r²SCAN+rVV10 gives YAgTe₂ (P2₁/c) a calculated least direct gap of 0.71 eV and a calculated band gap with spin-orbit coupling of 0.55 eV.
r²SCAN predicts that BaCuScS₃ (Cmcm) has a calculated least direct gap of 1.23 eV. As measured, BaCuScS3 (Cmcm) has a band gap of 2.06 eV (powder, diffuse reflection spectroscopy).
HSE predicts that Cs₂TiOF₄ (Cmcm) has a calculated least direct gap of 6.53 eV and a calculated band gap with spin-orbit coupling of 6.52 eV.
HSE predicts that (NH₄)₂CdNi(SCN)₆ (P2₁/c) has a calculated least direct gap of 4.39 eV.
HSE gives RbLa₂CuSe₃S (Cmcm) a calculated least direct gap of 1.85 eV and a calculated band gap with spin-orbit coupling of 1.82 eV.
HSE gives NaAsTeO6 (P-31c) a calculated least direct gap of 4.97 eV, a calculated band gap with spin-orbit coupling of 4.77 eV and a calculated least direct gap with spin-orbit coupling of 4.96 eV.
HSE predicts that Ce₄WO₁₀ (I4/m) has a calculated least direct gap of 1.40 eV.
HSE predicts that KCa₂MnCl₈ (P2/m) has a calculated least direct gap of 2.15 eV.
GW (G0W0 from r²SCAN) gives BaLa₂PtO₅ (P4/mbm) a calculated least direct gap of 4.24 eV, a quasiparticle weight at valence top of 0.76, a quasiparticle weight at conduction bottom of 0.82, a calculated band gap with spin-orbit coupling of 3.83 eV and a calculated least direct gap with spin-orbit coupling of 3.97 eV.
r²SCAN+rVV10 predicts that C3H3InO6 (P63) has a calculated least direct gap of 5.47 eV.
HSE gives Sb₅O₇I (P-62c) a calculated least direct gap of 3.56 eV, a calculated band gap with spin-orbit coupling of 3.30 eV and a calculated least direct gap with spin-orbit coupling of 3.37 eV. Experimentally, Sb5O7I (2MC, P21/c) has an optical gap of 3.3 eV (single crystal, 298 K, optical absorption edge).
HSE gives Y₃RhO₆ (R-3) a calculated least direct gap of 3.87 eV and a calculated band gap with spin-orbit coupling of 3.84 eV.
HSE predicts that Ba4PaIr3O12 (R-3m) has a calculated least direct gap of 1.87 eV, a calculated band gap with spin-orbit coupling of 1.55 eV and a calculated least direct gap with spin-orbit coupling of 1.66 eV.
HSE gives Rb₂Mn₃O₄ (C2/c) a calculated least direct gap of 2.29 eV.
HSE gives Li₂Ti₂CoRhSn₂ (P-4m2) a calculated least direct gap of 1.65 eV, a calculated band gap with spin-orbit coupling of 1.26 eV and a calculated least direct gap with spin-orbit coupling of 1.61 eV.
HSE gives CaNb₃O₆ (Immm) a calculated least direct gap of 0.49 eV.
r²SCAN+rVV10 gives NaCa₂Cl₅ (Cmcm) a calculated least direct gap of 5.89 eV.
HSE predicts that BiGaS₃ (Ama2) has a calculated least direct gap of 2.51 eV, a calculated band gap with spin-orbit coupling of 1.95 eV and a calculated least direct gap with spin-orbit coupling of 2.08 eV.
HSE predicts that Li6NiH8 (Fm-3m) has a calculated least direct gap of 1.87 eV.
HSE predicts that ErAgS₂ (I4₁md) (remark: 4f levels left out) has a calculated least direct gap of 3.16 eV.
HSE predicts that InNpO₄(OH)₂ (P-1) has a calculated least direct gap of 3.13 eV, a calculated band gap with spin-orbit coupling of 2.87 eV and a calculated least direct gap with spin-orbit coupling of 2.87 eV.
HSE predicts that Ra4YbMn3O12 (R-3m) has a calculated least direct gap of 0.35 eV.
HSE predicts that PuOF (plutonium(III) oxyfluoride) (P4/nmm) has a calculated least direct gap of 3.09 eV.
r²SCAN+rVV10 predicts that Te₆O₁₁Br₂ (Cmcm) has a calculated least direct gap of 3.08 eV and a calculated band gap with spin-orbit coupling of 2.95 eV.
HSE gives Na₂Ga₂O₃ (C2/m) a calculated least direct gap of 3.74 eV and a calculated band gap with spin-orbit coupling of 3.70 eV.
HSE gives Cs₂PdAt₂Cl₄ (I4/mmm) a calculated least direct gap of 1.55 eV, a calculated band gap with spin-orbit coupling of 0.85 eV and a calculated least direct gap with spin-orbit coupling of 1.20 eV.
HSE predicts that KLuNiO₃ (Cmcm) has a calculated least direct gap of 3.44 eV.
HSE gives KNa4FeO4 (Pbca) a calculated least direct gap of 3.59 eV.
HSE predicts that CsNaSiF6 (P312) has a calculated least direct gap of 8.73 eV and a calculated band gap with spin-orbit coupling of 8.72 eV.
r²SCAN+rVV10 gives C₁₈H₁₃BrN₂O (P-1) a calculated least direct gap of 3.03 eV.
HSE gives PbIn₂Cl₄ (Pbam) a calculated least direct gap of 2.89 eV, a calculated band gap with spin-orbit coupling of 2.59 eV and a calculated least direct gap with spin-orbit coupling of 2.76 eV.
HSE gives NaI·2H2O (P-1) a calculated least direct gap of 4.96 eV, a calculated band gap with spin-orbit coupling of 4.72 eV and a calculated least direct gap with spin-orbit coupling of 4.72 eV.